Simulation summary

Q: What does WC give for Co2NiCu2 (P3m1) (under uniaxial strain of +1.5% in the [0001] direction)?
A: The net spin moment is 0.76 μB/atom.

Task: estimate the PBEsol result for ordered Hg0.5Zn0.5S (P3m1).
Answer: C13 48.41 GPa, C33 128.9 GPa, C44 19.71 GPa, Poisson's ratio from the Hill-averaged bulk and shear moduli 0.350, longitudinal wave velocity of the polycrystalline aggregate 3.942 km s⁻¹ and transverse sound velocity v_t of the polycrystalline aggregate 1.893 km s⁻¹

Q: What does MS2 give for L12 TiPt3 ((001) biaxial strain, ε = +2.4%)?
A: The calculated energy band gap is 0.00 eV.

Task: estimate the SevenNet-0 (machine-learned potential) result for MgCd4S3Se2 (Cm).
Answer: incompressibility 64 GPa

Task: estimate the LDA result for Au4Ge3 (R-3m).
Answer: calculated energy band gap 0.00 eV

Q: What does PBEsol give for Heusler FeNi2Si?
A: The near-Fermi-level density of states (DOS, window half-width ≈ 0.2 eV) is 0.835 states/eV per atom, the ⟨v_F⟩ is 3.425 10⁵ m/s, the spin polarization near the Fermi level is -48.13 % and the largest local magnetic moment (spin contribution) is 2.641 Bohr magnetons.

Task: estimate the PET-OMat-S (machine-learned potential) result for B1 lead monosulfide (under uniaxial strain of +1.5% in the [001] direction).
Answer: E_strained − E_unstrained 2.031 meV/atom and uniaxial stress (tension positive) 1.569 GPa

Task: estimate the PBE result for BaMnAsBi (I4/mmm).
Answer: Debye temperature Θ_D from the average sound velocity 212.7 K

Task: estimate the PET-OMat-S (machine-learned potential) result for wurtzite CdTe (P63mc) (+3% biaxial strain in the (0001) plane, other dimensions held) (remark: without LO-TO splitting).
Answer: highest phonon wavenumber at q = 0 (without LO–TO splitting) 125 cm-1
In the lab, unstrained CdTe (F-43m) shows a highest zone-centre phonon of 141 cm⁻¹ (Raman scattering).

Q: What does HSE06 give for an isolated sheet of ordered GeS0.5Se0.5 (biaxial in-plane strain ε = +1%)?
A: The electron affinity χ is 3.11 eV.

Task: estimate the r²SCAN result for PbNbO3 (Pm-3m).
Answer: near-Fermi-level density of states (DOS, window half-width ≈ 0.2 eV) 0.381 states/eV per atom

Task: estimate the PBE result for Ti4CrC5 (R-3m) ((0001) plane strained biaxially by -1.5%, remaining dimensions unchanged).
Answer: near-Fermi-level density of states (DOS, window half-width ≈ 0.2 eV) 0.260 states/eV per atom, spin polarization near the Fermi level 3.74 %, largest local magnetic moment (spin contribution) 0.266 Bohr magnetons, E_strained − E_unstrained 9.058 meV/atom and ⟨σ_∥⟩ (tension positive) -10.23 GPa

Q: What does PBEsol give for ordered InP0.25As0.75 (I-42m)?
A: The density ρ is 5.428 g cm⁻³, the average nearest-neighbor distance is 2.583 Å, the a is 6.027 Å and the unit-cell parameter c is 24.09 Å.

Q: What does PBEsol give for ordered Hf0.5Ti0.5O2 (I-4m2) ((001) biaxial strain, ε = -2.4%)?
A: The mean atomic volume is 12.4 Å^3/atom.

Task: estimate the PBE0@PBE result for In2GaAlO6 (R3) ((0001) biaxial strain, ε = -1.6%).
Answer: calculated min. direct gap 4.470 eV

Task: estimate the MACE-MPA-0 (machine-learned potential) result for VWO5 (I4mm) (remark: without LO-TO splitting).
Answer: highest phonon wavenumber at q = 0 (without LO–TO splitting) 914 cm-1

Q: What does PBE give for PSb (R3m)?
A: The mean atomic volume is 24.2 Å^3/atom.

Q: What does PBE give for an isolated sheet of tungsten(IV) telluride (biaxial in-plane strain ε = -0.75%)?
A: The near-Fermi-level density of states (DOS, window half-width ≈ 0.2 eV) is 0.157 states/eV per atom, the E_strained − E_unstrained is 1.754 meV/atom and the mean normal membrane stress (tension positive) is -1.000 N/m.

Task: estimate the PBEsol result for MgCdHF3 (Cmcm) (+0.5% biaxial strain in the (001) plane).
Answer: E_strained − E_unstrained 0.045 meV/atom and ⟨σ_∥⟩ (tension positive) 0.495 GPa

Task: estimate the MACE-MPA-0+D3(BJ) (machine-learned potential) result for BaAl2ZrO6 (I-42m).
Answer: heat of formation -3.11 eV atom⁻¹

Q: What does PBEsol give for ZrGa2-type TiAl2 (+2% [010] uniaxial strain, lateral dimensions fixed)?
A: The calculated energy band gap is 0.00 eV.

Q: What does PBEsol give for Co5N8 (F-43m)?
A: The density ρ is 5.473 g cm⁻³, the average nearest-neighbor distance is 1.814 Å, the a is 7.903 Å and the average first-shell bond length around the N site is 1.871 Å.

Task: estimate the PET-OMat-S (machine-learned potential) result for Mn2NiAgAl4 (Pmmm) (remark: without LO-TO splitting).
Answer: highest phonon wavenumber at q = 0 (without LO–TO splitting) 373 cm-1

Task: estimate the SevenNet-l3i5 (machine-learned potential) result for MoMn3O8 (P2/m).
Answer: mean atomic volume 10.7 Å^3/atom

Q: What does PBE+D3(BJ) give for TaMoS3Se (P-3m1) (under uniaxial strain of +2.4% in the [11-20] direction)?
A: The mean atomic volume is 18.9 Å^3/atom.

Task: estimate the MACE-MPA-0 (machine-learned potential) result for MgAu4Sn (F-43m).
Answer: lowest optical-branch frequency at the BZ center (negative for an imaginary mode) -48.18 cm-1

Task: estimate the LDA result for ZrSi3C2Ge2 (P3m1).
Answer: near-Fermi-level density of states (DOS, window half-width ≈ 0.2 eV) 0.371 states/eV per atom

Q: What does PBE give for Pb4SnSe5 (I4/mmm) ((001) plane strained biaxially by +2%, remaining dimensions unchanged) (remark: doubtful: the gap is so narrow that the bands may be inverted)?
A: The hole effective mass (harmonic mean over directions) is 0.145 mₑ.

Q: What does r²SCAN give for Li5PS4Cl2 (Amm2)?
A: The calculated energy band gap is 3.16 eV.

Task: estimate the PW91 result for ordered W0.5Mo0.5Al5 (P312).
Answer: near-Fermi-level density of states (DOS, window half-width ≈ 0.4 eV) 0.181 states/eV per atom

Q: What does PW91 give for ZrVSe4 (P4/mmm) (remark: doubtful: it includes the strain energy of another functional's geometry)?
A: The heat of formation is -0.67 eV atom⁻¹.

Task: estimate the PBEsol result for Al4AsSb3 (R3m).
Answer: heat of formation -0.16 eV atom⁻¹